Calculated properties

* HfZrO4 [R-3m]: AM05 hole effective mass (harmonic mean over directions) 0.702 m0
* MoO3, atomically thin sheet, in-plane strain: +0.75%, biaxial: PBE+SOC hole effective mass (harmonic mean over directions) 1.193 m0
* SnSi3C4 [Cm]: r2SCAN hole effective mass (harmonic mean over directions) 0.660 m0
* GeSi2O6 [C2]: PBE (remark: doubtful) hole effective mass (harmonic mean over directions) 3.278 m0
* Sr2ScTaO6 [P4/mmm]: PW91 hole effective mass (harmonic mean over directions) 1.458 m0
* GeSi4C5 [Imm2]: r2SCAN (remark: doubtful) hole effective mass (harmonic mean over directions) 0.521 m0
* GaAlPAs [Pmm2], -2.4% [010] uniaxial strain, lateral dimensions fixed: WC hole effective mass (harmonic mean over directions) 0.215 m0
* CaSrSn2O6 [P4/mmm]: LDA (remark: doubtful) hole effective mass (harmonic mean over directions) 1.004 m0
* BaSrTi2O6 [P4/mmm]: vdW-DF-cx (remark: doubtful) hole effective mass (harmonic mean over directions) 1.127 m0
* YCl3 [P63/m], pressure: 3 GPa: PBEsol (remark: doubtful) hole effective mass (harmonic mean over directions) 1.089 m0
* AlBN2 [P-4m2], +2% biaxial strain in (100), no Poisson relaxation: PBEsol (remark: doubtful) hole effective mass (harmonic mean over directions) 0.700 m0
* GaAlO3 [R32], +4.5% shear strain between [11-20] and [1-100]: PBEsol (remark: doubtful) hole effective mass (harmonic mean over directions) 1.637 m0
* BaAlBO3F2 [P-62c], +0.75% uniaxial strain along [0001]: PBEsol (remark: doubtful) hole effective mass (harmonic mean over directions) 4.250 m0
* Ga5ScN6 [R3], lattice fixed to that of Ga5AlN6: LDA hole effective mass (harmonic mean over directions) 0.621 m0
* Pb2ZrTiO6 [P4mm], ε_biax = -2% in the (100) plane: GLLB-SC hole effective mass (harmonic mean over directions) 0.625 m0
* YAlN2 [P3m1]: WC hole effective mass (harmonic mean over directions) 1.714 m0
* Ca2TiSiO6 [P4/mmm], uniaxially strained by -0.5% along [110]: LAK (remark: doubtful) hole effective mass (harmonic mean over directions) 1.139 m0
* Li2NbBiO6 [R3]: PW91 hole effective mass (harmonic mean over directions) 2.280 m0
* AgCrS2 [R3m]: PBEsol hole effective mass (harmonic mean over directions) 0.750 m0, highest spin magnetic moment among all atomic sites 2.831 μB [observed: ordered moment 2.66 μB (for Cr, at 1.5 K, by neutron diffraction, on a powder)]
* Na6NI3 [Fm-3m]: PBEsol hole effective mass (harmonic mean over directions) 3.661 m0
* InAlSb2 [R3m]: PW91 (remark: doubtful: the gap is so narrow that the bands may be inverted) hole effective mass (harmonic mean over directions) 0.049 m0
* Sn4SSe7 [C2], lattice fixed to that of Ge4SSe7: TPSS hole effective mass (harmonic mean over directions) 0.365 m0
* monoclinic NaOH: PBEsol (remark: doubtful) hole effective mass (harmonic mean over directions) 1.291 m0
* alpha-KBH4 [F-43m], uniaxially strained by +1% along [110]: WC hole effective mass (harmonic mean over directions) 1.481 m0, strain energy per atom 0.009 meV atom⁻¹, uniaxial stress σ (positive in tension) 0.221 GPa